First-principles data

We ran SevenNet-l3i5 (machine-learned potential) on trigonal barium titanium selenide (BaTiSe3) (P3m1, No. 156) and found that its average volume per atom is 27.5 Å3/atom.
We ran GGA-PBEsol on hexagonal hafnium germanide Hf5Ge3 (P6_3/mcm, No. 193) and found that its average volume per atom is 18.5 Å3/atom.
We ran r²SCAN on In3Ga4P3Sb4 (R3m) (+2.25% uniaxial strain along [0001]) and found that its average volume per atom is 28.0 Å3/atom.
In the lab, V3Si (Pm-3n) shows a volume of 13.30 Å³/atom (diffraction). When cubic trivanadium silicide is calculated with r²SCAN, the average volume per atom is 12.8 Å3/atom.
We ran GGA-PBEsol on monoclinic CMoSi2WY2 (Cm, No. 8) (-1% strain applied along the [001] axis) and found that its average volume per atom is 17.1 Å3/atom.
We ran MACE-MPA-0 (machine-learned potential) on tetragonal intermetallic Sc2Rh4GaAl (P4/mmm, No. 123) and found that its average volume per atom is 15.1 Å3/atom.
In experiments on CaAuBi (F-43m), the volume is 26.80 Å³/atom (diffraction). When hexagonal intermetallic CaAuBi (P6_3/mmc, No. 194) is calculated with HSE, the average volume per atom is 27.5 Å3/atom.
When LaAg2O4 (I41/a) (+1.5% biaxial strain in the (001) plane) is calculated with PET-MAD-S 1.6+D3(BJ) (machine-learned potential), the average volume per atom is 13.8 Å3/atom.